Calculated properties

We ran GFN1-xTB (tight binding) on hexagonal TiMoS₄ [P-6m2] (remark: doubtful: it relaxed to a cell whose proportions differ from the given one's by over 8%) and found that its lowest optical-branch frequency at the BZ center (negative for an imaginary mode) is 18.29 1/cm.
We ran PBE+D3(BJ) on trigonal tellurium [P3₁21] (+2.4% (0001) biaxial strain) and found that its lowest optical-branch frequency at the BZ center (negative for an imaginary mode) is 82.97 1/cm.
When tetragonal InAlPSb [P-4m2] (at the lattice parameters of InAlAsSb) is calculated with DFT-PBEsol, the lowest optical-branch frequency at the BZ center (negative for an imaginary mode) is 47.07 1/cm.
We ran PET-MAD-S 1.6 (machine-learned potential) on rhombohedral GeSi₃ [R3m] (+1.5% (0001) biaxial strain) and found that its lowest optical-branch frequency at the BZ center (negative for an imaginary mode) is 99.40 1/cm.
When LaScAl2O6 [P21/c] is calculated with DFT-PBEsol, the lowest optical-branch frequency at the BZ center (negative for an imaginary mode) is -93.16 1/cm.
When tetragonal Ba₂ScTaO₆ [P4/mmm] is calculated with SevenNet-0 (machine-learned potential), the lowest optical-branch frequency at the BZ center (negative for an imaginary mode) is -97.69 1/cm.
We ran DFT-PBE on hexagonal gold(I) chloride [P6₃mc] (remark: doubtful: it relaxed to a cell whose proportions differ from the given one's by over 8%) and found that its lowest optical-branch frequency at the BZ center (negative for an imaginary mode) is -70.86 1/cm.
We ran PET-OMat-S (machine-learned potential) on tetragonal CoAgAl₂ [P4/mmm] ((001) biaxial strain, ε_∥ = -3%, ε_⊥ = 0) and found that its lowest optical-branch frequency at the BZ center (negative for an imaginary mode) is 94.66 1/cm.
We ran MACE-MPA-0 (machine-learned potential) on Hf2Ir3Pt3B2 [P4mm] and found that its lowest optical-branch frequency at the BZ center (negative for an imaginary mode) is -57.35 1/cm.
We ran DFT-PBEsol on C15 YIr₂ [Fd-3m] ((001) biaxial strain, ε_∥ = -1.5%, ε_⊥ = 0) and found that its lowest optical-branch frequency at the BZ center (negative for an imaginary mode) is 52.69 1/cm.
We ran r²SCAN+D3(BJ) on hexagonal germanium dioxide [P6₂22] (at the lattice parameters of TiO₂) and found that its lowest optical-branch frequency at the BZ center (negative for an imaginary mode) is 101.0 1/cm, its average electronic part of the relative permittivity is 2.808, its isotropically averaged refractive index n(λ → ∞) is 1.676 and its optical birefringence (extraordinary minus ordinary) is 0.018. In experiments on unstrained GeO2 (P42/mnm), the electronic permittivity is 4.1 (in the basal plane). In experiments on unstrained GeO2 (hexagonal, P3121), the size of the birefringence is 0.04. In experiments on unstrained GeO2 (quartz, P3121), the refractive index is 1.735.
We ran SevenNet-l3i5 (machine-learned potential) on monoclinic Fe₂IrNi [P2/m] (remark: not the ground state) and found that its lowest optical-branch frequency at the BZ center (negative for an imaginary mode) is 32.28 1/cm.
When rhombohedral B₂Te₃ [R-3c] is calculated with rev-vdW-DF2, the lowest optical-branch frequency at the BZ center (negative for an imaginary mode) is 27.01 1/cm.
We ran PET-MAD-S 1.6 (machine-learned potential) on tetragonal Li₂BaSrH₆ [P4/mmm] and found that its lowest optical-branch frequency at the BZ center (negative for an imaginary mode) is 87.62 1/cm.
When GaAlSb2 [P3m1] is calculated with revPBE, the lowest optical-branch frequency at the BZ center (negative for an imaginary mode) is 46.58 1/cm.
We ran DFT-PBEsol on hexagonal TiSiC₂ [P6₃mc] and found that its lowest optical-branch frequency at the BZ center (negative for an imaginary mode) is 76.00 1/cm.